Calculated properties

At the hybrid DFT (HSE06) level, a Sr substitutional on Ba (Sr_Ba) in orthorhombic KBa4Sb3O (space group Fmmm) (sublattice concentration 1/16) shows a calculated widest DOS gap near the Fermi level E_F of 1.671 eV and a calculated E_gap (HOMO-LUMO) of 1.671 eV.

At the PBE+D3(BJ) level, β-gallium nitride shows a calculated widest DOS gap near the Fermi level E_F of 1.513 eV and a calculated E_gap (HOMO-LUMO) of 1.513 eV. As measured, it has a band gap of 3.3 eV (zincblende, 0 K, direct).

According to r²SCAN0, a neutral Zr-on-Hf antisite defect (Zr_Hf) in trigonal ZrHfS2Se2 (space group P-3m1) (24 atoms/cell) has a calculated widest DOS gap near the Fermi level E_F of 1.741 eV and a calculated E_gap (HOMO-LUMO) of 1.741 eV.

At the PBE0 level, Cd5S3Se2 (space group Cm) shows a calculated widest DOS gap near the Fermi level E_F of 2.310 eV and a calculated E_gap (HOMO-LUMO) of 2.310 eV.

According to DFT (LDA), monoclinic InGa3Al2N6 (space group Pm) has a calculated widest DOS gap near the Fermi level E_F of 1.545 eV and a calculated E_gap (HOMO-LUMO) of 1.545 eV.

At the HSE06@PBE level, a neutral Cd-on-Sr antisite defect (Cd_Sr) in orthorhombic Na2SrCdSb2 (space group Pmc21) (24 atoms/cell) shows a calculated widest DOS gap near the Fermi level E_F of 0.646 eV and a calculated E_gap (HOMO-LUMO) of 0.646 eV.

According to PBE0, Y2ScAlN4 (space group P2/m) has a calculated widest DOS gap near the Fermi level E_F of 2.003 eV and a calculated E_gap (HOMO-LUMO) of 2.003 eV.

According to hybrid DFT (HSE06), Ge3Si3N8 (space group C2) has a calculated widest DOS gap near the Fermi level E_F of 4.295 eV and a calculated E_gap (HOMO-LUMO) of 4.295 eV.

According to hybrid DFT (HSE06), a nanosheet of Bi2Sb2SeTe5 has a calculated widest DOS gap near the Fermi level E_F of 1.085 eV and a calculated E_gap (HOMO-LUMO) of 1.085 eV.

According to HSEsol, a Co substitutional on Ga (Co_Ga) in rhombohedral GaAlO3 (space group R-3) (sublattice concentration 1/8) (remark: doubtful) has a calculated widest DOS gap near the Fermi level E_F of 2.484 eV. When GaAlO3 (alloy, R-3c) is measured, the band gap is 6.45 eV (film, XPS energy-loss onset).

At the DFT-PBE level, a neutral Ga vacancy (V_Ga) (next to 1 Ga and 3 Se) in a sheet of Ga2TeSe (36 atoms/cell) shows a calculated widest DOS gap near the Fermi level E_F of 0.677 eV and a calculated E_gap (HOMO-LUMO) of 0.000 eV.

According to DFT-PBEsol, Si substituting for As (site 2 of 2) in Li7VAs4 (space group C2/c) (1 in 8) has a calculated widest DOS gap near the Fermi level E_F of 0.589 eV and a calculated E_gap (HOMO-LUMO) of 0.000 eV.

According to hybrid DFT (HSE06), a neutral Mo-on-W antisite defect (Mo_W) (site 1 of 3) in orthorhombic W3MoS8 (space group Pmm2) (24 atoms/cell) has a calculated widest DOS gap near the Fermi level E_F of 1.391 eV and a calculated E_gap (HOMO-LUMO) of 1.391 eV. In experiments on Mo0.25W0.75S2 (alloy, P63/mmc), the band gap is 2.27 eV (1 layer, 300 K, scanning tunnelling spectroscopy).

At the WC level, GeSi5 (space group P3m1) shows a calculated widest DOS gap near the Fermi level E_F of 0.522 eV and a calculated E_gap (HOMO-LUMO) of 0.522 eV.

At the DFT-PBEsol level, a neutral O vacancy (site 1 of 4) in Si3CO8 (space group C2) (24-atom cell) shows a calculated widest DOS gap near the Fermi level E_F of 5.562 eV and a calculated E_gap (HOMO-LUMO) of 5.562 eV.

According to DFT-PBE, neutral interstitial Zn (Zn_i) in trigonal MgZnSe2 (space group P3m1) (36 atoms/cell) has a calculated widest DOS gap near the Fermi level E_F of 1.014 eV and a calculated E_gap (HOMO-LUMO) of 0.818 eV.